Calculated properties

Calculations on CuBiS2 (Pnma) with GLLB-SC yield a mean electron mass of 0.45 electron masses.
Calculations on GdNi5 (P6/mmm) (-1.5% uniaxial strain along [11-20]) with DFT (PBEsol) yield a volume of 13.0 Å³ per atom. As measured, unstrained GdNi5 (P6/mmm) has a volume of 13.79 Å³/atom (diffraction).
With PET-OMat-S (machine-learned potential), we obtain for rocksalt strontium monosulfide (Fm-3m, cubic) (pressure: 4.5 GPa) a volume of 25.7 Å³ per atom. Experiment gives SrS (Fm-3m) at ambient pressure a volume of 27.14 Å³/atom (diffraction).
Calculations on CoZnO2 (P1) (on the lattice of MnZnO2) with r2SCAN+rVV10 yield a largest spin moment on one atom of 2.424 μB.
Calculations on AgAl3 (P4/mmm) (on the lattice of CuAl3) with DFT (PBEsol) (remark: without LO-TO splitting) yield a top optical phonon of 356 cm⁻¹.
Calculations on WMoS$_{4}$ (tungsten molybdenum sulfide) (P-6m2, hexagonal) ((0001) in-plane biaxial strain of +2.4%) with PBE+D3(BJ) yield a calculated band gap of 0.53 eV. As measured, unstrained WMoS4 (alloy, P63/mmc) has a band gap of 1.4 eV (photoluminescence at ambient conditions).
Calculations on Ba3 Ge1 O5 (I4/mcm, tetragonal) ((001) in-plane biaxial strain of +1%) with DFT (PBE) yield a volume of 18.1 Å³ per atom.
With PET-OMat-S (machine-learned potential), we obtain for a sheet of SnS2 (+3% biaxial strain in its plane) (remark: without LO-TO splitting) a top optical phonon of 324 cm⁻¹.
With MACE-MPA-0 (machine-learned potential), we obtain for intermetallic Ag$_{2}$Ni$_{3}$Sn$_{2}$ (Cm, monoclinic) ((010) in-plane biaxial strain of -4.5%) an energy relative to the unstrained cell of 26.58 meV/atom and a mean in-plane stress, positive in tension of -6.045 GPa.
With DFT (PBE), we obtain for TiCoPt$_{3}$Si$_{10}$ (titanium cobalt platinum silicide) (R3m, rhombohedral) a density of 6.829 g/cm³, a mean distance to the nearest neighbour of 2.426 Å, a lattice constant a of 3.885 Å, a lattice constant c of 54.29 Å and a mean distance from the Pt site to its 8 nearest neighbours of 2.502 Å.
With PBE+U, we obtain for EuSr$_{2}$Al$_{2}$As$_{4}$ (europium strontium aluminum arsenide) (C2/c, monoclinic) an energy of formation of -0.97 eV per atom.
Calculations on TaVN$_{2}$ (tantalum vanadium nitride) (Pmm2, orthorhombic) with DFT (PBE) yield an energy of formation of -1.08 eV per atom.
Calculations on SnSi2O6 (C222) (at 5 GPa) with r2SCAN meta-GGA (remark: doubtful) yield a hole mass (harmonic mean over directions) of 1.706 m_e.
Calculations on TiVO$_{4}$ (titanium vanadium oxide) (I-4m2, tetragonal) (initialized as orthorhombic Pmn2_1) with DFT (PBEsol) yield a longitudinal speed of sound in a polycrystal of 7.694 km/s, a transverse speed of sound in a polycrystal of 3.349 km/s and an elastic Debye temperature of 507.5 K.
With PBEsol+U, we obtain for Ca$_{2}$ZrTiO$_{6}$ (calcium zirconium titanium oxide) (P4/mmm, tetragonal) (remark: doubtful) a hole mass (harmonic mean over directions) of 1.436 m_e.
Calculations on S2 Se2 Sn1 W1 (P3m1, trigonal) with TPSS yield a density of states within about 0.2 eV of the Fermi level of 0.232 states/eV per atom.